Simulation summary

When Ti4IrCu3 (P4/mmm, tetragonal) is calculated with DFT-PBEsol, the average volume per atom is 14.1 Å³ per atom.
When tantala (Pmmn, orthorhombic) (+0.75% (100) biaxial strain) is calculated with DFT-PBE, the hole effective mass mh* harmonically averaged over directions is 2.342 m_0, the strain energy per atom is 1.479 meV per atom and the ⟨σ∥⟩ (tension positive) is 2.377 GPa.
We ran PBE+D3(BJ) on ZrSnS4 (P3m1, trigonal) and found that its average volume per atom is 22.3 Å³ per atom.
When Au4PbSiP4 (Amm2, orthorhombic) is calculated with PET-OMat-S (machine-learned potential), the lowest ω_opt(Γ) (< 0 if imaginary) is -39.46 cm-1.
When a sheet of CuO is calculated with revPBE, the density of electronic states g(E) within roughly 0.2 eV on either side of the Fermi level is 0.439 states/eV per atom.
When delafossite cuprous aluminate (R-3m, rhombohedral) is calculated with DFT-PBE, the mass density is 4.957 g/cm^3, the ⟨dNN⟩ is 1.895 angstrom, the a-axis lattice constant is 2.882 angstrom, the cell length c is 17.12 angstrom and the shortest Cu nearest-neighbor distance is 1.884 angstrom. Measurements on it find a density of 5.104 g/cm³ (rhombohedral, X-ray) and a = 2.858, c = 16.929 Å (powder X-ray diffraction).
We ran DFT (LDA) on Al3InN4 (I4/mmm) (+2.4% uniaxial strain along [001]) (remark: doubtful) and found that its hole effective mass mh* harmonically averaged over directions is 0.453 m_0.
When cubic BTO (Pm-3m, cubic) (+1% uniaxial deformation along [110]) is calculated with DFT-PBEsol, the lowest ω_opt(Γ) (< 0 if imaginary) is -218.3 cm-1.
When Y2In3N5 (R-3m, rhombohedral) is calculated with AM05, the average volume per atom is 13.2 Å³ per atom.
When ordered PbSi0.25Ge0.75 (Pm, monoclinic) is calculated with PET-OMat-S (machine-learned potential) (remark: without LO-TO splitting), the top zone-centre optical mode is 304 cm-1.
When MoSTe (R3m, rhombohedral) is calculated with GW (G0W0@PBE), the calculated VBM–CBM gap is 0.58 eV.
When GeSi2N4 (Pm, monoclinic) (+1.5% uniaxial deformation along [100]) is calculated with DFT-PBEsol, the average volume per atom is 11.2 Å³ per atom.
We ran DFT-PBE on LaAl2Pb2 (P-3m1) and found that its isotropically averaged Drude plasma energy is 4.094 eV, its intraband plasma energy for polarisation parallel to the basal plane is 4.600 eV, its free-carrier plasma energy in the c direction is 2.821 eV, its ρ0λ averaged over transport directions is 20.17 10⁻¹⁶ Ω m², its product of resistivity and electron mean free path in the ab plane is 16.78 10⁻¹⁶ Ω m² and its ρλ along the c-axis is 33.82 10⁻¹⁶ Ω m².
We ran HSEsol on an atomically thin sheet of indium monotelluride and found that its CBM depth below vacuum is 3.61 eV.
When tetratantalum hafnium pentacarbide (Immm, orthorhombic) (-1% uniaxial deformation along [001]) is calculated with DFT (r2SCAN), the density of electronic states g(E) within roughly 0.2 eV on either side of the Fermi level is 0.247 states/eV per atom, the strain energy per atom is 1.900 meV per atom and the axial stress under uniaxial loading (tensile positive) is -5.372 GPa.
We ran MEAM (force field) on B2 titanium aluminide (Pm-3m, cubic) and found that its energy difference ΔE with respect to the P3m1 phase is -138.0 meV per atom.
When Na2YS2F (Cmmm) is calculated with RPBE, the calculated VBM–CBM gap is 1.68 eV.
We ran DFT (LDA) on ZrWS4 (P-6m2, hexagonal) (remark: doubtful) and found that its density of electronic states g(E) within roughly 0.2 eV on either side of the Fermi level is 0.201 states/eV per atom.
When TiMoSe4 (P-6m2, hexagonal) is calculated with PBE+D3(BJ), the average volume per atom is 20.3 Å³ per atom.
We ran rev-vdW-DF2 on MgSnO2 (P4mm, tetragonal) and found that its formation energy from the elements is -1.93 eV/atom.
We ran DFT (r2SCAN) on an atomically thin sheet of NbSSe (uniaxially strained in-plane by +4.5%, normal to a shortest lattice vector) (remark: doubtful) and found that its WF is 5.79 eV.
We ran HSE06@PBE on GeSi5N8 (Pm) (+1.5% biaxial strain in the (001) plane) and found that its calculated VBM–CBM gap is 5.33 eV.
We ran DFT-PBE on BaPbRu2O6 (Imm2, orthorhombic) and found that its density of electronic states g(E) within roughly 0.2 eV on either side of the Fermi level is 0.388 states/eV per atom, its near-EF spin polarization is -38.57 % and its largest atomic spin magnetic moment is 1.336 μB.
We ran DFT-PBEsol on Ti3SiO8 (C2, monoclinic) and found that its mass density is 1.881 g/cm^3, its ⟨dNN⟩ is 1.726 angstrom, its a-axis lattice constant is 8.075 angstrom, its length of lattice vector b is 8.088 angstrom, its cell length c is 8.101 angstrom and its β angle of the conventional unit cell is 90.05 degrees.